Computed values

La-Ag compound LaAg4 (#139); r2SCAN meta-GGA; formation energy per atom: -0.2 eV/atom
LiTl4Br3I2 (#12); PET-MAD-S 1.6 (machine-learned potential); formation energy per atom: -1.1 eV/atom
Mg2AsH (#166); TM; formation energy per atom: -0.4 eV/atom
SrPb5Te6 (C2/m); vdW-DF-cx; formation energy per atom: -0.6 eV/atom
CdZn5S4Se2 (#156); MACE-MPA-0+D3(BJ) (machine-learned potential); formation energy per atom: -0.7 eV/atom
scandium nickel arsenide (Sc2NiAs) (#38); DFT-LDA (remark: doubtful: it includes the strain energy of another functional's geometry); formation energy per atom: -1.0 eV/atom
Sr4BaTe5 (I4/mmm); mBEEF; formation energy per atom: -2.0 eV/atom
RbAuTeSe2 (#15); r2SCAN meta-GGA; formation energy per atom: -0.6 eV/atom
GeSi5C2 (#25); DFT-LDA; formation energy per atom: 0.2 eV/atom
HfNbCN (#109); r²SCAN+SOC; formation energy per atom: -1.3 eV/atom
Nb2Ta4Mo3 (P-3m1); PET-OMAD-S (machine-learned potential); formation energy per atom: -0.1 eV/atom
yttrium carbide (Y2C) (#164); SOGGA; formation energy per atom: -0.3 eV/atom
RbO3Br (R3m); r2SCAN meta-GGA; formation energy per atom: -0.7 eV/atom; vs experimental value: formation enthalpy -367.3 kJ/mol (298.15 K, National Bureau of Standards evaluation of thermochemical measurements)
Ag2ZnSiSe4 (#82); DFT-LDA; formation energy per atom: -0.3 eV/atom
Ga2Te2BrI (Cm); r2SCAN meta-GGA (remark: doubtful: it includes the strain energy of another functional's geometry); formation energy per atom: -0.6 eV/atom
Hg3Zn2S4Te (R3m); r2SCAN meta-GGA; formation energy per atom: -0.4 eV/atom